Calculated properties

orthorhombic ordered Sc0.75Ga0.25N (space group Pmmm, #47), Si_N (site 4 of 5), with 12.5% silicon / DFT (LDA) (remark: doubtful) / M_tot per cell 0.000 μ_B / maximum spin magnetic moment on a single atom 0.000 μ_B
tetragonal MoPd4 (space group I4/m, #87), V_Mo^{0}, Mo-rich limit, 30-atom supercell / PET-OMat-S (machine-learned potential) / formation enthalpy 2.12 eV
B2 VRu (space group Pm-3m, #221) / WC / electronic density of states near the Fermi level (within about 0.4 eV) 1.646 states/eV per atom
trigonal ordered AlP0.75As0.25 (11-20) surface (space group P3m1, #156), 5.8 Å thin film / MS-PBEl (remark: doubtful: it includes the strain energy of another functional's geometry) / surface energy per unit area 0.85 J/m2
triclinic Ca3SiO4Br2 (110) surface (space group P-1, #2), 8.8 Å thin film / DFT-r2SCAN / E_vac − E_CBM 1.96 eV
orthorhombic BaYAgSe3 (110) surface (space group Cmcm, #63), 12.1 Å thin film / HSE12s / VBM depth below vacuum 5.28 eV
ScFe4As2 (space group P42/mnm) / DFT-PBEsol / cell parameter a 6.950 Å / unit cell dimension c 3.708 Å / crystal density 7.756 g cm⁻³ / average nearest-neighbour interatomic distance 2.376 Å / shortest interatomic distance d_min 2.308 Å
orthorhombic CaGa2Sn (001) surface (space group Pnma, #62), 11.3 Å thin film / DFT-HSE06 / calculated band gap E_g 0.00 eV
triclinic MnCr2Se4 (space group P-1, #2), Cr_Mn^{0}, supercell of 28 atoms / DFT-HSE06 / calculated maximum bandgap in the neighbourhood of the Fermi energy 0.594 eV / calculated HOMO-LUMO energy gap ΔE_HL 0.594 eV / M_tot per cell 1 μ_B / maximum spin magnetic moment on a single atom 4.395 μ_B
orthorhombic MnIr5 (010) surface (space group Cmmm, #65), 17.0 Å thin film / DFT-PBEsol / electronic density of states near the Fermi level (within about 0.2 eV) 0.974 states/eV per atom / degree of spin polarisation around E_F 18.11 % / maximum spin magnetic moment on a single atom 2.213 μ_B
orthorhombic Mo3Rh5 (space group Amm2, #38), Ta_Mo (site 3 of 3), 1 in every 12 substituted / r2SCAN+rVV10 / electronic density of states near the Fermi level (within about 0.4 eV) 0.760 states/eV per atom
Li2O (space group P42/mnm), (110) surface, 9.1 Å film / optB88-vdW / surface energy per unit area 0.88 J/m2
tetragonal Hf5Ru4Co (110) surface (space group P4/mmm, #123), 9.1 Å thin film / BEEF-vdW / WF 4.49 eV
stannite Cu2ZnSiTe4 (space group I-42m), Cr substituting for Zn, 1 in 4 / DFT-PBEsol / M_tot per cell 4 μ_B / maximum spin magnetic moment on a single atom 3.629 μ_B
orthorhombic Ta5Ru6Cu (space group Immm, #71) / PET-OMat-S (machine-learned potential) / average volume per atom 15.5 Å3/atom
tetragonal SrScIn (100) surface (space group P4/nmm, #129), 9.8 Å thin film / rMS-RPBEl (remark: doubtful: it includes the strain energy of another functional's geometry) / surface energy per unit area 0.83 J/m2
monoclinic Hf2Ti2N3 (001) surface (space group C2/m, #12), 15.2 Å thin film / OFR2 (remark: doubtful: it includes the strain energy of another functional's geometry) / surface energy per unit area 2.19 J/m2
SnSi2Ge6C (space group Cm) / DFT-r2SCAN / formation energy from the elements 0.24 eV per atom
trigonal Ge3Si2C (space group P3m1, #156), V_Ge^{0} (next to 3 Ge and 1 Si), supercell of 24 atoms / DFT (LDA) (remark: doubtful) / electronic density of states near the Fermi level (within about 0.4 eV) 0.260 states/eV per atom
monoclinic RuBiSb (010) surface (space group P21/c, #14), 6.8 Å thin film / DFT-r2SCAN / surface energy per unit area 0.98 J/m2
SrAgAlGa5 (space group P4mm) / DFT-HSE06 / formation energy from the elements -0.24 eV per atom
1T-PtS2, Pb_Pt, 1 in every 9 substituted / mBJ / calculated maximum bandgap in the neighbourhood of the Fermi energy 1.222 eV / calculated HOMO-LUMO energy gap ΔE_HL 1.222 eV; vs measured: undoped PtS2 (P-3m1): band gap 0.7 eV (powder, quoted from Hulliger)
monoclinic KFeSSe (space group P2, #3) / r2SCAN+rVV10 / maximum spin magnetic moment on a single atom 3.351 μ_B
trigonal Y3Al4Ge2 (space group P31m, #157), Sb_Ge, 1 in every 6 substituted / DFT-HSE06 / substitution energy 0.25 eV